Computed values

Calculations on the (100) surface plane of alpha-V2O5 (d_slab = 3.5 Å) with r2SCAN+D3(BJ)-ATM yield an ionization potential of 7.92 eV.
Calculations on the (100) surface plane of ordered AgCl0.5Br0.5 (space group Fmm2) (d_slab = 11.2 Å) with DFT-LDA yield an ionization potential of 6.32 eV.
Calculations on the (110) surface of zinc-blende InP (space group F-43m) (10.4 Å film) with mBEEF yield an ionization potential of 5.63 eV. In experiments on it, the ionisation energy is 5.77 eV (single crystal, (110) face, 1x1 surface).
Calculations on the (100) surface plane of melilite-type Be2Nd2SiO7 (d_slab = 3.7 Å) with DFT (PBEsol) yield an ionization potential of 3.96 eV.
Calculations on the (100) surface plane of LiBaBi (space group P4/nmm) (d_slab = 7.5 Å) with WC yield an ionization potential of 2.61 eV.
With rVV10, we obtain for a two-dimensional structure of AcFBrI (space group R3m) (1-layer slab) (remark: doubtful) an ionization potential of 6.73 eV.
With HSE06 hybrid DFT, we obtain for the (100) surface plane of LaTiAlGe2 (space group I-4m2) (d_slab = 4.1 Å) (remark: doubtful: this k-mesh is coarse for a metal) an ionization potential of 4.44 eV.
With HSE06+D3, we obtain for a two-dimensional structure of HfPt2S3Se3 (space group Cm) (3 monolayers) (remark: doubtful) an ionization potential of 6.06 eV.
Calculations on a two-dimensional structure of ordered GaTe0.5S0.5 with r2SCAN+D4 yield an ionization potential of 5.75 eV.
With DFT (PBEsol), we obtain for the (110) surface plane of ordered InSe0.5S0.5 (space group Pmn2_1) (d_slab = 7.6 Å) an ionization potential of 5.60 eV.
With rev-vdW-DF2, we obtain for the neutral V_Sn defect in a sheet of PdSnSe4 (36-atom simulation cell) an ionization potential of 5.36 eV.
Calculations on the (10-10) surface plane of RbTlI2 (space group R-3m) (d_slab = 7.2 Å) with HLE16 yield an ionization potential of 5.35 eV.
With WC, we obtain for a (001) film of Pb3S2Br2 (about 8 Å thick (on the ordered crystal's own axes)) an ionization potential of 5.29 eV.
With DFT-LDA, we obtain for the (100) surface plane of Pb4CdS3Se2 (space group I4mm) (d_slab = 8.4 Å) an ionization potential of 4.98 eV.
Calculations on a two-dimensional structure of Zr2TiS3Se3 (space group Cm) (2 monolayers) with DFT-LDA yield an ionization potential of 5.81 eV.
With r2SCAN+D3(BJ), we obtain for a two-dimensional structure of AsP3 (space group Cm) (3 monolayers) (remark: doubtful) an ionization potential of 5.69 eV.
With DFT (PBEsol), we obtain for the (010) surface plane of Sb2Se3 (space group P2_1/m) (d_slab = 4.0 Å) an ionization potential of 5.27 eV. As measured, Sb2Se3 (orthorhombic, Pbnm setting, Pnma) has an ionisation energy of 5.13 eV ((100) face, XPS valence band edge and secondary electron cut-off).
With rMS-RPBEl, we obtain for the (100) surface of PbBrI (space group Pnma) (8.7 Å film) an ionization potential of 5.82 eV.
With HISS, we obtain for the (100) surface plane of ordered In0.6Al0.4P0.4As0.6 (space group Imm2) (d_slab = 6.2 Å) an ionization potential of 5.77 eV.
Calculations on the (110) surface plane of Rb3TaSe2Po2 (space group Fmm2) (d_slab = 21.2 Å) with r2SCAN meta-GGA yield an ionization potential of 4.97 eV.
Calculations on the (110) surface plane of ordered Sr0.8Ca0.2O (space group I4/m) (d_slab = 11.3 Å) with r2SCAN meta-GGA yield an ionization potential of 3.50 eV.
Calculations on the (11-20) surface plane of CsSrBr3 (space group R3c) (d_slab = 12.5 Å) with HSE06 hybrid DFT yield an ionization potential of 7.31 eV.
With r2SCAN meta-GGA, we obtain for the (001) surface plane of Ba3Si2As4 (space group C2/c) (d_slab = 12.9 Å) an ionization potential of 3.84 eV.
With SCAN+rVV10, we obtain for a two-dimensional structure of rhombohedral InSe (2 monolayers) an ionization potential of 5.88 eV.
With r2SCAN meta-GGA, we obtain for the (110) surface of TiSnS4 (space group Imma) (5.0 Å film) an ionization potential of 6.27 eV.
With HISS, we obtain for the (11-20) surface plane of MgZn2O3 (space group P-3m1) (d_slab = 4.5 Å) an ionization potential of 5.70 eV.
Calculations on the (11-20) surface plane of MgYAlGe2 (space group P3m1) (d_slab = 6.4 Å) with HSE06 hybrid DFT yield an ionization potential of 4.37 eV.
Calculations on the (110) surface of Al2GeS (space group I-42d) (3.9 Å film) with r2SCAN meta-GGA yield an ionization potential of 5.35 eV.
Calculations on the (100) surface plane of Sr2SiO4 (space group P2_1/m) (d_slab = 10.4 Å) with HISS yield an ionization potential of 7.10 eV.
With DFT-LDA, we obtain for a two-dimensional structure of Cu2CrSe4 (space group P-42m) (2 monolayers) an ionization potential of 5.12 eV.
With DFT-LDA, we obtain for a two-dimensional structure of Sb2SeS2 an ionization potential of 5.39 eV.
Calculations on a sheet of Bi5SbS4Te5 (space group Cm) (1 layer) with DFT-LDA yield an ionization potential of 5.89 eV.